Computed values

We ran HISS on Cr₇Ge (Pm3̄) (biaxially strained by +1% in the (001) plane, cell otherwise fixed) and found that its calculated band gap is 0.00 eV.
We ran MACE-MPA-0 (machine-learned potential) on Mg3Mn2HgTe6 (P3m1) (remark: not the ground state) and found that its elastic modulus C44 is 10.36 GPa, its Hill-averaged Poisson ratio is 0.346, its vL (polycrystal) is 3.414 km/s, its polycrystalline shear wave velocity is 1.657 km/s and its Debye characteristic temperature from elastic data is 170.0 K.
We ran evGW@r2SCAN on BaSr₃S₄ (P4/mmm) and found that its calculated lowest direct band-gap energy E_dir is 4.520 eV.
When Mg2HgZn2Te5 (R3m) (at 1 GPa) is calculated with HSE06, the calculated band gap is 1.51 eV.
When MoCuNi₂ (I4/mmm) (at the lattice parameters of MoPtNi₂) is calculated with HSE06, the DOS near EF (about ±0.2 eV) is 0.448 states/eV per atom, the spin polarisation near the Fermi level is 21.53 % and the maximum local spin moment is 0.529 μB.
When Ca₃ZnO₄ (Cmmm) is calculated with LDA, the volume per atom is 12.1 Å³/atom.
When PtIr2 (P-3m1) is calculated with r2SCAN, the volume per atom is 14.6 Å³/atom.
When LaPt₂AgSi₂ (P3̄m1) is calculated with MACE-MPA-0 (machine-learned potential), the G_Hill is 42.00 GPa, the Hill-averaged Young's modulus is 112.6 GPa, the elastic modulus C11 is 205.0 GPa, the elastic modulus C12 is 101.8 GPa, the elastic modulus C13 is 85.54 GPa and the elastic modulus C33 is 135.1 GPa.
We ran rVV10 on 1T-tantalum(IV) selenide (+1.6% [112̄0] uniaxial strain, lateral dimensions fixed) (remark: without LO-TO splitting) and found that its highest phonon wavenumber at q = 0 (without LO–TO splitting) is 247 cm-1.
When Na₂Cu₂ZrS₄ (C2/m) is calculated with rev-vdW-DF2 (remark: doubtful: it includes the strain energy of another functional's geometry), the E_f is -1.16 eV/atom.
We ran r2SCAN on K₂PbSe₂O₈ (R3̄m) ((112̄0) in-plane biaxial strain of -0.8%) and found that its cell length c is 20.98 Å, its density is 4.828 g/cm3, its mean nearest-neighbour distance is 1.869 Å, its smallest first-neighbour distance of oxygen is 1.636 Å, its distance from O to its farthest first-shell neighbor is 1.653 Å and its (112̄0) out-of-plane strain is 0.683 %. In experiments on unstrained K2PbSe2O8 (R-3m), a = 5.706, c = 21.134 Å (298 K, powder X-ray diffraction).
When CsKGeCl₆ (F4̄3m) is calculated with MACE-MPA-0 (machine-learned potential), the G_Hill is 5.56 GPa, the Hill-averaged Young's modulus is 13.85 GPa, the highest Γ-point phonon frequency of the simulation cell is 296.6 cm-1, the Hill-averaged Poisson ratio is 0.246, the vL (polycrystal) is 2.458 km/s and the polycrystalline shear wave velocity is 1.427 km/s.